Simulation summary

At the OFR2 level, RuCoNi<sub>2</sub> in Imm2 shows a density of states N(E) averaged over approximately E<sub>F</sub> ± 0.2 eV of 1.228 states/eV per atom, a ⟨v<sub>F</sub>⟩ of 2.484 10⁵ m/s, a spin polarization near E<sub>F</sub> of -19.69 % and a maximum local spin moment of 1.652 μ_B.
According to HSEsol+SOC, Ba2Si3O8 in P21 (-0.75% biaxial strain in the (001) plane) has an electron band mass of 0.45 m0.
According to SevenNet-l3i5 (machine-learned potential), NpIn<sub>3</sub> in Pm-3m has a modulus of rigidity (Hill average) of 16.80 GPa, an aggregate Young's modulus Y (VRH) of 45.54 GPa, a ν<sub>VRH</sub> of 0.355, a polycrystalline longitudinal sound velocity of 2.788 km/s, a v<sub>t</sub> (polycrystal) of 1.320 km/s and a Debye temperature (elastic) of 151.1 K.
At the MACE-MPA-0 (machine-learned potential) level, ZrVN<sub>2</sub> in P3m1 (-1% (0001) biaxial strain) shows a cell volume per atom of 10.4 Å3/atom.
According to mBJ, Pb3Nb2O8 in R-3m has a calculated minimum vertical band gap of 4.214 eV.
According to GGA-PBEsol, wurtzite CdS in P63mc has a cell volume per atom of 24.6 Å3/atom. Experiment gives CdS (P63mc) a volume of 25.12 Å³/atom (diffraction).
At the TPSSh level, Mg<sub>4</sub>Sn<sub>3</sub>GeSb<sub>8</sub> in P1 shows a calculated VBM–CBM gap of 0.97 eV.
At the HSE level, WCr10 in C2/m shows a calculated VBM–CBM gap of 0.00 eV.